First-principles data

Ba4Zr3TiO12 (P4/mmm), at 8 GPa / PET-MAD-S 1.6 (machine-learned potential) / volume 13.7 Å³/atom
Co5GePb (P4/mmm) / MACE-MPA-0 (machine-learned potential) / volume 13.8 Å³/atom
Ge3Nb3N4O6 (Amm2) / DFT (PBEsol) / volume 11.7 Å³/atom
Co3MoSi4 (R3), -0.5% isotropic strain within the (0001) plane / GFN1-xTB (tight binding) / volume 13.0 Å³/atom
ordered SnS0.5Se0.5 (P4/mmm) / rSCAN / volume 25.8 Å³/atom
ordered CdS0.5Te0.5 (Pmc21) / AM05 / volume 29.7 Å³/atom
TaNb2Mo3 (P2/m), -1% biaxial strain in the (001) plane / DFT (PBEsol) / volume 16.2 Å³/atom
Na2Mo2O7 (P-1) / DFT (PBEsol) / volume 14.3 Å³/atom
TaVS4 (C2/m) / rVV10 / volume 19.0 Å³/atom
BaCu2Ge2Y (P-3m1) / DFT-LDA / volume 20.8 Å³/atom
SnSi4 (I-4m2) / GFN1-xTB (tight binding) / volume 23.7 Å³/atom
Bi6S2Se4Te3 (C2/m) / GFN1-xTB (tight binding) / volume 26.5 Å³/atom
As2Mg4NaP (P4/mmm) / r2SCAN meta-GGA / volume 23.5 Å³/atom
ordered Mg0.5Zn0.5O (C2/m) / DFT (PBEsol) / volume 9.5 Å³/atom
zinc-blende beryllium monosulfide, +0.75% isotropic strain within the (111) plane / r2SCAN meta-GGA / volume 14.6 Å³/atom
BaNiSn3 (I4mm) / DFT (PBEsol) / volume 24.8 Å³/atom
n = 2 Ruddlesden–Popper O7Sr3Ti2 / rigid-ion Morse (force field) / volume 13.1 Å³/atom; vs observed: volume 12.92 Å³/atom (diffraction)
CdMg2Te4Zn (I-42m) / PET-OMat-S+D3(BJ) (machine-learned potential) / volume 32.2 Å³/atom
Ag2CdSiSe3Te (Cm) / HSE06 hybrid DFT / volume 27.3 Å³/atom
InMn2Rh3 (P4/mmm), -1.6% uniaxial strain along [001] / MACE-MPA-0 (machine-learned potential) / volume 15.0 Å³/atom
Mo2RhS2Se4 (P3m1) / DFT-LDA / volume 19.3 Å³/atom
AlAuSc2 (P4/mmm) / r2SCAN meta-GGA / volume 19.5 Å³/atom
NaSbSr (P63/mmc), uniaxial [1-100] strain of +1% / r2SCAN meta-GGA / volume 32.0 Å³/atom
AuInSn4 (I-4m2) / SevenNet-l3i5 (machine-learned potential) / volume 26.7 Å³/atom